| Crystal | Symmetry | Case | Method | Remark | Result | experiment |
|---|---|---|---|---|---|---|
| tetragonal Ni12InSi3 | P4/mmm, No. 123 | - | optB86b-vdW | doubtful: it includes the strain energy of another functional's geometry | energy of formation -0.35 eV/atom | - |
| monoclinic K2PdHg2Cl8 | C2/m, No. 12 | - | sX-LDA | - | calculated smallest direct gap 3.381 eV | - |
| monoclinic LiBi2NbO6 | P2_1/c, No. 14 | - | r²SCAN | - | calculated smallest direct gap 2.738 eV | - |
| monoclinic C5H13Cl3N2Zn | P2_1, No. 4 | at 6 GPa | DD-PBE0 | - | calculated band gap 8.61 eV | - |
| PdPt4Ni3 | I4/mmm | +1.5% biaxial strain in the (110) plane | PBEsol | - | volume 13.6 Å³/atom | - |
| Sb2O3 | Pccn | -2.25% uniaxial strain along [001], other dimensions held | HSE06@PBE | - | calculated smallest direct gap 2.715 eV | Sb2O3 (Pccn): optical gap = 3.32 eV (taking the transition as direct, at an unstated temperature, by diffuse reflectance, on a powder) |
| cubic Rb2HgF6 | Fm-3m, No. 225 | -0.8% uniaxial strain along [001] | r²SCAN | - | density 5.044 g/cm³; mean distance to the nearest neighbour 2.302 Å; shortest distance from Hg to its first shell of neighbours 2.076 Å; longest distance from Hg to its first shell of neighbours 2.102 Å; mean transverse strain 0.460 % | - |
| rhombohedral Li3VS3Te | R3m, No. 160 | - | SevenNet-l3i5 (machine-learned potential) | - | bulk modulus 15 GPa | - |